CaFe(NO)(CN)5·4H2O (P-1): theory against experiment

Volume. Calculations give 11.52 Å³/atom with r²SCAN+rVV10. Experiment gives 12.40 Å³/atom (diffraction).